Calculated properties

TlCr5Se8 [C2/m] was studied in DFT-HSE06, where its calculated band gap equals 0.89 eV.
ScGdH2Br4 [No. 187] was studied in r2SCAN+rVV10, where its magnetic moment equals 0.00 μB/atom.
Within DFT-r2SCAN, SrGeO3 [C2/c] is found to have a mean Bader basin volume (Sr) of 16.9 Å³, a mean Bader basin volume (Ge) of 8.4 Å³ and a mean Bader basin volume (O) of 16.7 Å³.
Tl2Rb3I5 [No. 12] was studied in r2SCAN shifted to the HSE06 gap with spin–orbit coupling, where its refractive index at long wavelengths equals 1.97, its electronic permittivity equals 3.87, its refractive index at 589 nm equals 2.07, its birefringence at long wavelengths equals 0.034, its birefringence at 589 nm equals 0.054 and its Abbe number equals 12.
Within DFT-r2SCAN, Ta2Si2O12S [No. 9] is found to have an electron effective mass of 6.00 m_e.
PdNa2S8O26 [No. 14] was studied in DFT-r2SCAN, where its energy above hull equals 0.0 meV/atom, its cohesive energy equals 4.12 eV/atom and its density equals 2.63 g/cm³.
Within DFT-r2SCAN, PuBa4O5 [No. 79] is found to have a nearest neighbours (Pu–O) of 2.21 Å and a nearest neighbours (Ba–O) of 2.69 Å.
NpPaMnO6 [No. 15] was studied in r2SCAN+U shifted to the HSE06 gap, where its refractive index at 589 nm (at 17° from c) equals 1.95, its refractive index at 589 nm (at 12° from a) equals 2.17 and its refractive index at 589 nm (along b) equals 2.27.
Within DFT-r2SCAN, MoTa2Zr [No. 71] is found to have a states at the Fermi level of 0.96 per eV per atom.
Nb2K4Si8O23 [No. 2] was studied in DFT-r2SCAN, where its hole mass (at 7° from b) equals 8.0 m_e and its hole mass (at 17° from [101]) equals 28 m_e.
In experiments on RhMgLa (Pnma), the volume is 22.64 Å³/atom (diffraction). RhMgLa [No. 62] was studied in DFT-r2SCAN, where its volume equals 22.6 Å³/atom.
MnCuRb2I6 [No. 8] was studied in r2SCAN+U+rVV10, where its calculated band gap with spin-orbit coupling equals 0.00 eV.
Al3CoSc3Ge2 [No. 189] was studied in DFT-r2SCAN (remark: metallic, and in good metals electrons carry most of the heat), where its electronic thermal conductivity by Wiedemann Franz at 300 K equals 22 W/(m K), its bulk over shear modulus equals 1.26, its longitudinal sound speed equals 7.00 km/s, its transverse sound speed equals 4.35 km/s, its mean sound speed equals 4.80 km/s, its Debye temperature equals 558 K and its minimum lattice thermal conductivity equals 1.3 W/(m K).
Within r2SCAN+rVV10 shifted to the HSE06 gap, NaHS4 [No. 2] is found to have a refractive index at 589 nm (at 34° from b) of 2.02, a refractive index at 589 nm (at 38° from a) of 2.59 and a refractive index at 589 nm (at 43° from c) of 3.96.
ScVO2(SeO3)2 [P21/c] was studied in DFT-HSE06, where its calculated band gap equals 3.96 eV.
IrTiCaO6 [No. 163] was studied in r2SCAN shifted to the HSE06 gap, where its refractive index at long wavelengths equals 2.46, its electronic permittivity equals 6.07, its refractive index at 589 nm equals 3.07, its birefringence at long wavelengths equals 0.356, its birefringence at 589 nm equals 0.852 and its onset of direct absorption at 1 per μm equals 2.11 eV.
Mn8MoNb3 [No. 1] was studied in DFT-r2SCAN, where its electrons per atom (filled shells, Nb 4d) equals 4.4, its band centre from the Fermi level (filled shells, Nb 4d) equals -1.99 eV, its electrons per atom (filled shells, Mo 4d) equals 5.4, its band centre from the Fermi level (filled shells, Mo 4d) equals -1.94 eV, its electrons per atom (filled shells, Mn 3d) equals 5.7 and its band centre from the Fermi level (filled shells, Mn 3d) equals -2.79 eV.
Ag7Pt5 [No. 6] was studied in DFT-r2SCAN, where its mean Bader charge (Pt) equals -0.24 e and its mean Bader charge (Ag) equals 0.17 e.
GaFe3 [No. 223] was studied in DFT-r2SCAN, where its interband ε2 (3 eV) equals 12 and its interband ε2 (5 eV) equals 7.2.
CuPt3La4 [No. 25] was studied in DFT-r2SCAN, where its bulk modulus equals 77 GPa.
GaPd2As [No. 14] was studied in DFT-r2SCAN, where its calculated band gap equals 0.00 eV.
Pd5BaSb2 [No. 71] was studied in DFT-r2SCAN, where its mean Bader charge (Ba) equals 1.31 e, its mean Bader charge (Pd) equals -0.37 e and its mean Bader charge (Sb) equals 0.27 e.
Al2HfSi [No. 63] was studied in DFT-r2SCAN, where its electrons per atom (filled shells, Hf 5d) equals 3.4, its band centre from the Fermi level (filled shells, Hf 5d) equals -2.58 eV, its electrons per atom (filled shells, Al 3p) equals 2.1, its band centre from the Fermi level (filled shells, Al 3p) equals -4.52 eV, its electrons per atom (filled shells, Si 3p) equals 2.9 and its band centre from the Fermi level (filled shells, Si 3p) equals -4.63 eV.
Within r2SCAN+U, CrSbO4 [I-4m2] is found to have an electron mass (in the ab plane) of 0.48 m_e and an electron mass (along c) of 6.7 m_e.
Within DFT-r2SCAN, Mn5Y2B4 [No. 69] is found to have a magnetisation of 0.86 T and a spin polarisation at Fermi level of -17 %.
Within r2SCAN+U, Bi2CuO4 [I4cm] is found to have a formation energy of -1.15 eV/atom.
Cu3PS4 [Pmn21] was studied in DFT-r2SCAN, where its gap slope with pressure equals 20.9 meV/GPa, its calculated gap slope with log volume equals -1.83 eV, its calculated least direct gap slope with log volume equals -4.21 eV and its hydrostatic bulk modulus equals 87.6 GPa.
Au3PdLa2Ge4 [No. 99] was studied in DFT-r2SCAN, where its permittivity at 633 nm (ε1) equals 2.5 and its permittivity at 633 nm (ε2) equals 19.
Within r2SCAN shifted to the HSE06 gap, Ag2HP3O9 [No. 2] is found to have a refractive index at long wavelengths of 1.69, an electronic permittivity of 2.86, a refractive index at 589 nm of 1.71, a birefringence at long wavelengths of 0.024, a birefringence at 589 nm of 0.024 and a Abbe number of 54.
Within r2SCAN+U, PuAg2Cl6 [No. 58] is found to have a site moments (Ag) of -0.03 μB and a site moments (Pu) of 3.97 μB.
Within r2SCAN+U, FeCu2Ba2F11 [No. 145] is found to have an electron density of states mass of 29 m_e, an effective density of conduction states at 300 K of 4e+21 per cm³, a distance to the next conduction band of its spin of 0.00 eV, a hole density of states mass of 22 m_e, an effective density of valence states at 300 K of 2.6e+21 per cm³ and a distance to the next valence band of its spin of 0.00 eV.
Within DFT-r2SCAN, Mg2RuGe [P63/mmc] is found to have a colour CIELAB (L*) of 75, a colour CIELAB (a*) of 0.00, a colour CIELAB (b*) of 7 and a colour CIELAB (C*) of 7.